Computed values

- Cs$_3$K$_2$Au$_5$ (No. 166): HSE06 computed band gap 0.6 eV
- Rb$_3$BiF$_6$ (No. 163): HSE06 computed band gap 6.3 eV
- KMg$_4$BiSb$_2$ (No. 166): HSE06 computed band gap 1.0 eV
- Ge(SeO$_3$)$_2$ (No. 14): PBE computed band gap 3.6 eV [expt.: band gap 5.27 eV (powder, optical diffuse reflectance)]
- Sr$_3$Fe$_2$AlO$_8$ (No. 47): r2SCAN computed band gap 0.0 eV
- LiRh$_2$B$_2$ (No. 70): PBE computed band gap 0.0 eV
- KFeBr4 (I41/a): r2SCAN+rVV10 computed band gap 1.8 eV
- K$_3$Ni$_6$Ge$_2$P$_4$ (No. 8): PBEsol computed band gap 0.0 eV
- γ-Ag$_2$WO$_4$ (No. 227): r2SCANh computed band gap 3.0 eV [expt.: band gap 3.21 eV (powder, diffuse reflectance)]
- Cs$_2$TlBiF$_6$ (No. 225): DD-r2SCANH with spin-orbit coupling computed band gap 4.5 eV
- NaYS2 (R-3m): HSEsol computed band gap 3.1 eV [expt.: NaYS2 (R-3m): band gap 4.01 eV (doped, band edge in photoluminescence excitation)]
- InAlSnCl6 (Pna21): HSEsol computed band gap 4.2 eV
- BaAcSn2 (Fm-3m): r2SCAN+rVV10 computed band gap 0.0 eV
- CsEuF3 (Pnma): r2SCAN computed band gap 0.0 eV
- CuHgTeI (No. 51): HSE06+D3 computed band gap 2.0 eV
- LiZnPS4 (I-4): HSE06 computed band gap 3.7 eV [expt.: optical gap 3.38 eV (at an unstated temperature)]